First-principles data

beta-gallium selenide (P6₃/mmc), atomically thin sheet, N = 3 layers
functional: optB86b-vdW
theoretical minimum vertical band gap: 1.368 eV
experiment: bulk GaSe (P63/mmc): smallest direct gap = 1.97 eV (powder, diffuse reflectance)

TlBiSe2 (R-3m), neutral Se vacancy, 28-atom cell, from the pure elements
functional: PBEsol
remark: doubtful
formation energy: 1.6 eV